Computed values

Calculations on CaAl2ZrO6 (R32) (at 1.5 GPa) with DFT (PBEsol) yield a m$_{h}$* (harmonic average over directions) of 0.965 m_0.
Calculations on Hg$_{2}$MgSTe$_{2}$ (Imm2) (-1% uniaxial strain along [100]) with DFT (PBEsol) yield a longest center-to-vertex distance in the Hg coordination polyhedron of 2.805 Å and an average Poisson strain of 0.404 %.
Calculations on diamond-cubic germanium (Fd$\bar{3}$m) with LAK yield a computed minimum direct band gap of 0.184 eV.
Calculations on TaSSe (P-3m1) (P-3m1 order with 10% unlike pairs) with PBE+D3(BJ) yield a configurational energy (P63mc ordering taken as zero) of 3.146 meV/atom.
Experiment gives CoAl2O4 (Fd-3m) an ordered moment of 1.9 μB (spinel, for Co, 3 K, neutron powder diffraction). Calculations on CoAl2O4 (Fd-3m) with DFT-LDA yield a m$_{h}$* (harmonic average over directions) of 3.783 m_0 and a max. atomic spin moment m$_{s}$ of 2.437 μB.
Calculations on nickel selenide (P4$_{2}$/mmc) (+3% uniaxial strain along [001], other dimensions held) with DFT-LDA yield a computed E$_{gap}$ of 0.00 eV.
With DFT (PBEsol), we obtain for rock-salt indium nitride (Fm$\bar{3}$m) (+1.5% biaxial strain in the (001) plane, other dimensions held) (remark: doubtful) a DOS near E$_{F}$ (about ±0.2 eV) of 0.037 states/eV per atom.
With r2SCAN meta-GGA, we obtain for As$_{2}$In$_{7}$P$_{5}$ (C2) (C2 order with 52% unlike pairs) a total energy minus that of the C2 configuration in which 48% of pairs are unlike of -0.356 meV/atom.
As measured, BiSb3Te6 (alloy, R-3m) has a band gap of 0.17 eV (FTIR absorption edge). With revPBE+D3, we obtain for BiSb$_{3}$Te$_{6}$ (R3m) (remark: doubtful: the gap is so narrow that the bands may be crossed or inverted) a computed minimum direct band gap of 0.080 eV.
Calculations on Cs3MnBr5 (I4/mcm) with DFT-LDA (remark: doubtful) yield a m$_{h}$* (harmonic average over directions) of 1.520 m_0.
With PBE+D3(BJ), we obtain for In3GaTeSe3 (P3m1) a mean atomic volume of 29.6 Å3/atom.
Calculations on indium antimonide (P4/nmm) with optB88-vdW (remark: doubtful) yield a DOS near E$_{F}$ (about ±0.2 eV) of 0.268 states/eV per atom and a mean Fermi velocity ⟨v$_{F}$⟩ of 5.629 10⁵ m/s.
Calculations on Ca$_{3}$SSe$_{2}$ (P$\bar{6}$m2) with PET-OMat-S+D3(BJ) (machine-learned potential) yield an arithmetic mean of the Voigt and Reuss shear moduli of 33.47 GPa, a VRH-averaged elastic modulus E of 83.38 GPa, an elastic stiffness c11 of 94.92 GPa, an elastic stiffness c12 of 34.50 GPa, an elastic stiffness c13 of 29.15 GPa and an elastic stiffness c33 of 117.5 GPa.
Calculations on GeNi$_{2}$PdSi$_{4}$ (Pm) (on the lattice of PtPdNi2Si4) with RPBE yield a DOS near E$_{F}$ (about ±0.2 eV) of 0.403 states/eV per atom.
With DFT (PBEsol), we obtain for C$_{2}$InScSn (P$\bar{4}$m2) a mean atomic volume of 20.5 Å3/atom.
With DFT (PBE), we obtain for LiAgCl2 (P4/mmm) a frequency of the lowest Γ-point optical mode (negative values denote imaginary frequencies) of -94.37 cm^-1, an average ε$_{∞}$ of 3.950, a n$_{∞}$ (orientational average) of 1.987 and a birefringence (n$_{e}$ − n$_{o}$) of 0.000.
With DFT (PBE), we obtain for MgNaSb (P4/nmm) (-2.4% biaxial strain in the (001) plane) a strain-induced change in total energy of 6.864 meV/atom and an avg. in-plane stress (+ = tension) of -1.614 GPa.
Calculations on PtNiGe2 (Pmc21) (-2% uniaxial strain along [001]) with DFT (PBE) yield a DOS near E$_{F}$ (about ±0.2 eV) of 0.317 states/eV per atom, a strain-induced change in total energy of 2.723 meV/atom and a σ (uniaxial, tension positive) of -2.849 GPa.
Calculations on Na2PtH6 (Fm-3m) with MACE-MPA-0 (machine-learned potential) yield a mean atomic volume of 11.1 Å3/atom.
With PBE+SOC, we obtain for Nb$_{2}$Si$_{4}$TiZr (Pmm2) a computed E$_{gap}$ of 0.00 eV.
Calculations on O$_{8}$SiZr$_{3}$ (P$\bar{4}$3m) (+2.4% uniaxial strain along [110]) with PET-OMat-S+D3(BJ) (machine-learned potential) yield a strain-induced change in total energy of 4.372 meV/atom and a σ (uniaxial, tension positive) of 5.497 GPa.
Calculations on As$_{2}$BGa (R3m) with PET-OMAD-S (machine-learned potential) yield a frequency of the lowest Γ-point optical mode (negative values denote imaginary frequencies) of 76.95 cm^-1.
With rigid-ion Morse (force field), we obtain for Sn3SiO8 (R-3) an elastic stiffness c44 of 100.6 GPa, a Poisson's ratio from the Hill-averaged bulk and shear moduli of 0.304, a v$_{L}$ (polycrystal) of 7.594 km/s, a speed of sound (shear waves, polycrystal) of 4.027 km/s and a Debye temperature from elastic constants of 616.2 K.
With PET-OMat-S (machine-learned potential), we obtain for C$_{5}$GeSi$_{4}$ (R3m) a B$_{0}$ of 200 GPa.